We ran vdW-DF2 on neutral O at an interstitial site (Oᵢ) in intermetallic MgCu₂ (Fd3̄m) (periodic cell with 24 atoms) and found that its DOS within ~0.4 eV of EF is 0.325 states/eV per atom.
We ran HSE06@PBE on a (001)-oriented surface of KNa₂SbS₄ (I4̄2m) (3.9 Å thick layer) and found that its ionization potential is 7.0 eV.
We ran GFN1-xTB (tight binding) on Si7P (R-3m) (far pair) and found that its pair interaction energy (negative = attractive) is 0.106 eV.
When AlBN₂ (Cm) is calculated with GGA-PBEsol, the V/N is 8 Å³ per atom.
We ran r²SCAN on CsAlS2 (Fd-3m) (remark: doubtful: it includes the strain energy of another functional's geometry) and found that its heat of formation is -1.3 eV atom⁻¹.
We ran DFT-LDA on Ga2Al3P3As2 (Imm2) and found that its computed Eg (direct) is 1.556 eV.
When KRb2Au3Sb2 (R-3m) is calculated with GGA-PBEsol, the density ρ is 6.858 g/cm^3, the average distance from each atom to its closest neighbor is 3.047 Å, the unit cell dimension a is 6.349 Å, the length of lattice vector c is 21.73 Å, the avg. distance from Rb to its 14 NNs is 3.728 Å and the avg. distance from K to its 14 NNs is 4.058 Å.
We ran GGA-PBE on a (100)-oriented surface of marcasite-type RuSb₂ (6.0 Å thick layer) and found that its work function is 4.5 eV.
When a (110)-oriented surface of zinc-blende GaAs (F4̄3m) (4.0 Å thick layer) is calculated with vdW-DF-C09, the ionization potential is 5.1 eV. Measurements on it find an ionisation energy of 5.4 eV (single crystal, (110) face, cleaved surface, photoelectric yield spectra).
When the (11-20) surface of In2AlP2As (P3m1) (4.2 Å film) is calculated with rev-vdW-DF2, the electron affinity is 3.8 eV.
We ran optB88-vdW on a (101)-oriented surface of strontium nickel germanide SrNi₂Ge₂ (I4/mmm) (3.8 Å thick layer) and found that its computed Eg is 0.0 eV. Experiment gives bulk SrNi2Ge2 (ThCr2Si2 type, I4/mmm) a band gap of 0 eV (a metal, no gap).
We ran DFT-LDA on 3R-MoSSe (R3m) and found that its directionally averaged hole effective mass (harmonic mean) is 0.740 m_e.
We ran LAK on a (001)-oriented surface of copper gallium aluminum oxide Cu₂GaAlO₄ (Pnnm) (5.8 Å thick layer) (remark: doubtful: it includes the strain energy of another functional's geometry) and found that its surface energy γ is 1.2 J/m2.
We ran r²SCAN on the (100) surface of Hf3Ge2 (P4/mbm) (3.6 Å film) (remark: doubtful: it includes the strain energy of another functional's geometry) and found that its surface energy γ is 2.3 J/m2.
When In₂Al₄As₃P₃ (P3m1) is calculated with r²SCAN, the computed Eg is 1.3 eV.
We ran r²SCAN on a (112̄0)-oriented surface of SbTiO₃ (R3m) (5.6 Å thick layer) and found that its electron affinity is 3.4 eV.
When a (001)-oriented surface of intermetallic Ni₂Cu₃ (C2/m) (7.9 Å thick layer) is calculated with r²SCAN, the DOS within ~0.2 eV of EF is 1.004 states/eV per atom.
We ran GGA-PBEsol on O substituting for F (2-fold site) in KNaMg2F6 (P4/mmm) (16.7% O) and found that its net μ_spin per cell is 1 μB and its maximum local spin moment is 0.795 μB.
We ran GGA-PBEsol on the sodium carbide NaC (I4₁/acd) and found that its V/N is 18 Å³ per atom. Experimentally, it has a volume of 17.13 Å³/atom (diffraction).
When a (112̄0)-oriented surface of GeS (R3m) (5.6 Å thick layer) is calculated with BLYP, the computed Eg (direct) is 0.724 eV. Experiment gives bulk GeS (Pnma) a smallest direct gap of 1.6 eV (single crystal, room-temperature absorption).
We ran r²SCAN on the scandium cobalt carbide Sc₃CoC₄ (Immm) and found that its unit cell dimension a is 3.440 Å, its b-axis length is 4.322 Å, its length of lattice vector c is 11.95 Å, its density ρ is 4.522 g/cm^3, its average distance from each atom to its closest neighbor is 1.871 Å and its shortest interatomic distance is 1.450 Å. In the lab, Sc3CoC4 (Immm) shows a = 3.395, b = 4.373, c = 11.993 Å (orthorhombic high-temperature phase, powder X-ray diffraction, on the paper's own axes).
We ran DFT-LDA on a (0001)-oriented surface of intermetallic RhPd₂ (P3̄m1) (13.5 Å thick layer) and found that its computed Eg is 0.0 eV.
We ran r²SCAN on a Mo-on-Ti substitution (MoTi) in Ti₂CGe MAX phase (1 of 16 replaced) (remark: doubtful: the average over energy may be far from the value at the Fermi level itself, and can even change the other way) and found that its DOS within ~0.4 eV of EF is 0.415 states/eV per atom.
We ran r2SCAN+D3(BJ) on an atomically thin sheet of BiSbTe₃ (R3m) (3-layer stack) (remark: doubtful) and found that its ionization potential is 5.0 eV.